DFT results

ZrReSe4, 2D sheet by PBE -> D(E) averaged from about 0.2 eV below to about 0.2 eV above E_F 0.371 states/eV per atom
post-perovskite CaRhO3 by r2SCAN -> D(E) averaged from about 0.2 eV below to about 0.2 eV above E_F 0.272 states/eV per atom, spin polarization P close to the Fermi level -99.09 %, maximum site-projected spin moment 0.583 μB
anatase-type ZrO2, +2% equibiaxial strain in (001) by r2SCAN (remark: without LO-TO splitting) -> highest-frequency Γ mode without LO–TO splitting 572 cm^-1; vs measured: unstrained ZrO2 (monoclinic, P21/c): highest zone-centre phonon 753 cm⁻¹ (powder, Raman spectroscopy)
Ti3NiSi4 (Pm, #6), +2% equibiaxial strain in (001) by PBEsol -> lattice constant a 5.039 angstrom, b 3.945 angstrom, length of lattice vector c 5.744 angstrom, ρ 4.728 g/cm³, mean nearest-neighbour distance 2.449 angstrom, minimum first-shell distance around Ti 2.530 angstrom
YScGa2O6 (P21/c, #14), -1% equibiaxial strain in (001) by PBEsol -> hole effective mass m_h* harmonically averaged over directions 1.162 m_0, strain-induced change in total energy 2.180 meV/atom, average in-plane normal stress (+ tensile, − compressive) -2.733 GPa
Be2Ti3FeC (Fd-3m, #227) by PBE -> lattice constant a 10.95 angstrom
Ru5Ir3Ag2 (Cmmm, #65) by PET-OMat-S (machine-learned potential) -> Voigt–Reuss–Hill shear modulus 109.4 GPa, Young's modulus E in the Hill approximation 283.9 GPa, Poisson's ratio (Voigt–Reuss–Hill average) 0.298, longitudinal wave speed c_L in a polycrystal 5.092 km/s, transverse elastic wave velocity in the polycrystal 2.733 km/s, Debye temperature from elastic wave velocities 370.8 K
HfSnO4 (Pmn21), at 20 GPa by PET-MAD-S 1.6 (machine-learned potential) -> average volume per atom 11.3 Å^3/atom
Cd2WC2 (Imm2) by PBEsol (remark: doubtful) -> D(E) averaged from about 0.2 eV below to about 0.2 eV above E_F 0.189 states/eV per atom
Ba2SiNbS6 (P-3m1, #164) by PBE -> D(E) averaged from about 0.2 eV below to about 0.2 eV above E_F 0.306 states/eV per atom
PtBi2 (P31m), -3% biaxial strain in the (0001) plane by r2SCAN -> lattice constant a 6.430 angstrom, length of lattice vector c 6.608 angstrom, ρ 12.91 g/cm³, mean nearest-neighbour distance 2.785 angstrom, minimum first-shell distance around Bi 2.756 angstrom, maximum first-shell bond length around bismuth 2.840 angstrom; vs measured: unstrained PtBi2 (pyrite, Pa-3): density 13.526 g/cm³ (298 K); unstrained PtBi2 (trigonal layered, P31m): a = 6.571, c = 6.159 Å (single crystal)
ordered PdSe0.5Te0.5, 2D sheet by HSEsol (remark: doubtful: this k-mesh is coarse for a metal) -> electron work function 4.91 eV
Fe2CoMn (P4/mmm) by PET-OMat-S (machine-learned potential) -> elastic tensor component C44 118.0 GPa
HfZr2SnSe8 (I-4) by PBEsol -> formation energy -0.94 eV atom⁻¹
CoB (Cmcm, #63), uniaxially strained by +1.2% along [100] by PET-OMat-S (machine-learned potential) -> average volume per atom 7.8 Å^3/atom; vs measured: unstrained CoB (Pnma): volume 7.86 Å³/atom (diffraction)
ordered PtSe1.5Te0.5, 2D sheet by PBE+D3(BJ) (remark: doubtful) -> electron work function 4.94 eV
Fe7Pd (Cmmm, #65), uniaxially strained by +2% along [100] by PBE -> lattice constant a 2.964 angstrom, b 4.133 angstrom, length of lattice vector c 16.10 angstrom, ρ 8.373 g/cm³, mean nearest-neighbour distance 2.465 angstrom, minimum first-shell distance around Pd 2.543 angstrom
rock-salt PbSe, under biaxial strain of +1% in the (111) plane, other dimensions fixed by LAK -> strain-induced change in total energy 1.928 meV/atom, average in-plane normal stress (+ tensile, − compressive) 1.016 GPa
ordered ZnSe0.25Te0.75 (P-4m2, #115) by PBE -> calculated band gap 0.99 eV
Cu6PbO5 (I4mm, #107) by MACE-MPA-0 (machine-learned potential) -> average volume per atom 12.7 Å^3/atom
Cs2TlFeF6 (Fm-3m, #225) by PBEsol (remark: without LO-TO splitting) -> highest-frequency Γ mode without LO–TO splitting 496 cm^-1
PbSi2C2Sn (P3m1, #156), with the lattice vectors of GeSi2C2Sn by PBEsol -> D(E) averaged from about 0.4 eV below to about 0.4 eV above E_F 0.301 states/eV per atom
Sc2Sn2O7 (Fd-3m, #227), 12 GPa by MS2 -> calculated minimum direct energy gap 3.404 eV
Si6C5Ge (Cm, #8), uniaxially strained by -0.8% along [001] by PBEsol -> average volume per atom 11.6 Å^3/atom